Computed values

Compound, Symmetry, Case, Method, Remark, Result, experimental value
C3H3IN2O3, No. 11, external pressure of 3 GPa, r2SCAN+D3(BJ), -, minimum optical phonon frequency ω_min at the Γ point (imaginary modes negative) 52.87 cm^-1, -
TaTi2Se4Te2, No. 156, -, r2SCAN+D3(BJ), "doubtful: the average over energy may be far from the value at the Fermi level itself, and can even change the other way", electronic DOS in a window of about ±0.2 eV centered on the Fermi energy 0.687 states/eV per atom, -
Co2Pt, No. 63, 90° magnetic spiral, DFT (LDA), -, largest local spin magnetic moment μ_spin 1.393 μ_B; ΔE with respect to the parallel-spin start 146.0 meV per Co atom, -
C12H10Cl2CdN2O4, No. 2, -, SevenNet-l3i5+D3(BJ) (machine-learned potential), -, volume 10.3 A^3/atom, -
TaRuCo, No. 194, -, PET-OMat-S (machine-learned potential), without LO-TO splitting, highest phonon wavenumber at q = 0 (without LO–TO splitting) 244 cm^-1, -
LiCo2SbSe4, No. 121, -, MACE-MPA-0 (machine-learned potential), -, volume 23.3 A^3/atom, -
YMnGe2, No. 63, -, DFT-PBEsol, not the ground state, density 6.527 g/cc; average nearest-neighbour interatomic distance 2.501 Å; lattice constant a 4.223 Å; cell parameter along the b axis 15.82 Å; c 4.403 Å; mean Mn-site bond distance (CN = 5) 2.350 Å, -
Ca2MnS3, No. 164, -, DFT-PBEsol, not the ground state, effective mass of electrons 0.50 m₀, -
CsKLaBiS4, No. 10, -, r2SCAN+D3(BJ), -, directional harmonic mean hole mass ⟨1/m_h*⟩⁻¹ 0.907 m₀, -
C8H18N2O4, No. 12, external pressure of 2 GPa, rVV10, -, effective mass of electrons 2.11 m₀, -
Pb4SnSTe2Se2, No. 12, -, DFT-PBEsol, -, volume 29.5 A^3/atom, -
AuNCO, No. 148, -, HSE06+D3(BJ), -, calculated energy gap 2.96 eV, -
indium disilicate, No. 11, uniaxial strain ε = +1.5% along [100], DFT-r2SCAN, -, calculated E_g (direct) 3.234 eV, -
In3GaS4, No. 156, -, r2SCAN+D3(BJ), -, density 4.487 g/cc; average nearest-neighbour interatomic distance 2.476 Å; lattice constant a 3.792 Å; c 16.12 Å; mean S-site bond distance (CN = 3) 2.476 Å, -
chalcopyrite copper aluminium diselenide, No. 122, uniaxial strain ε = -0.5% along [001], DFT-HSE06, -, effective mass of electrons 0.16 m₀, -
C2H6N10O2, No. 2, "under biaxial strain of +2% in the (001) plane, other dimensions fixed", r2SCAN+D3(BJ), doubtful, effective mass of electrons 4.45 m₀, -
Co5Ni, No. 65, -, OFR2, -, net spin moment 1.50 μB/atom, -
Mn2CoPb, No. 216, -, DFT (LDA), -, calculated energy gap 0.00 eV, -
TaRu4Au, No. 216, fixed TaFe4Au cell, MACE-MPA-0 (machine-learned potential), -, B_0 628 GPa, -
Na2PdNiH6, No. 164, -, DFT-PBEsol, -, minimum optical phonon frequency ω_min at the Γ point (imaginary modes negative) 76.73 cm^-1, -
Ag6GeSO8, No. 141, "biaxial ε_∥ = -0.5%, (001) plane", MS-PBEl, -, volume 14.3 A^3/atom, unstrained Ag6GeSO8 (I41/amd): volume 14.42 Å³/atom (diffraction)
AuSn4InSb4, P2, "-1.5% uniaxial strain along [001], other dimensions held", DFT-PBEsol, doubtful, electronic DOS in a window of about ±0.2 eV centered on the Fermi energy 0.486 states/eV per atom, -
CaBi2ZrO6, No. 187, -, SevenNet-l3i5 (machine-learned potential), -, formation energy from the elements -2.01 eV/atom, -
CoCuAl2, No. 139, uniaxial strain ε = +1% along [110], DFT-PBEsol, -, volume 12.1 A^3/atom, -